Task: estimate the r²SCAN+rVV10 result for RbZnSb (P4/nmm).
Answer: E_form -0.44 eV atom⁻¹

Task: estimate the PBE result for CeY2Si2 (P4/mbm).
Answer: volume per atom 23.9 Å³ per atom

Q: What does r²SCANh give for Ra2AcSbO6 (P-3m1)?
A: The magnetization M is 0.00 μB/atom.

Task: estimate the r2SCAN result for Fe3Si (P63/mmc).
Answer: volume per atom 11.4 Å³ per atom
Measurements on Fe3Si (Fm-3m) find a volume of 11.24 Å³/atom (diffraction).

Task: estimate the r²SCAN linear response, Monte Carlo result for AcCuO3 (Pm-3m).
Answer: Néel temperature from linear-response theory 549 K

Q: What does r²SCAN+U give for LiNiFeF5 (C2/c)?
A: The volume per atom is 12.9 Å³ per atom.

Q: What does the RPA on formation and cohesion (on PBEsol's orbitals) give for Y4C3 (I-43d)?
A: The ΔEf^RPA is -0.48 eV atom⁻¹ and the RPA cohesive energy is 5.76 eV atom⁻¹.

Task: estimate the r2SCAN result for LaReN3 (R-3c).
Answer: magnetization M 0.00 μB/atom

Q: What does r²SCAN+rVV10 give for CsSnAsSe3 (R3m)?
A: The volume per atom is 33.3 Å³ per atom.

Task: estimate the PBE result for HfTaIr (P4/nmm).
Answer: volume per atom 18.8 Å³ per atom

Q: What does r2SCAN give for KBaBi (P-62m)?
A: The E_form is -0.88 eV atom⁻¹.

Task: estimate the HSE06 result for K2Pb2S3 (I213).
Answer: calculated E_gap 2.23 eV